[r2SCAN-L] Al3Se4 (R-3m): theoretical band gap = 0.00 eV
[DFT-PBEsol] BiSc3Te2 (Immm): theoretical band gap = 0.00 eV
[DFT (LDA)] AuIrMo (P2_1/m): theoretical band gap = 0.00 eV
[DFT-HSE06] wolframite-type magnesium wolframate (P2/c), (001)-plane biaxial strain: +1%, cell clamped out of plane: theoretical band gap = 4.86 eV; vs measured: unstrained MgWO4 (P2/c): band gap = 4.95 eV (77 K, excitation threshold of thermally stimulated luminescence)
[evGW0@PBEsol] C7H6Bi2 (P2_1): theoretical band gap = 2.54 eV
[DFT-r2SCAN] Pd6ZrLa (P4/mmm): theoretical band gap = 0.00 eV
[PBEsol+D3(BJ)] ZnHgPbTe3 (I4mm): theoretical band gap = 0.00 eV
[r2SCAN+D3(BJ)] C8H6BrN3O2 (P-1), -1.2% biaxial strain in the (001) plane: theoretical band gap = 3.06 eV